Simulation summary

crystal	symmetry	system	functional	result	lab value
Co	Fm-3m	-	PBE	volume 10.9 Å³ per atom	volume = 11.13 Å³/atom (diffraction)
MgZn5O6	R3	-2% biaxial strain in the (0001) plane	PBE	volume 12.1 Å³ per atom	-
NiMnCoFe₃	P4mm, tetragonal	-	LDA	calculated band gap 0.00 eV	-
NiTiSi₄	P2/c, monoclinic	at 10 GPa	PBE	density of states within about 0.4 eV of the Fermi level 0.342 states/eV per atom	-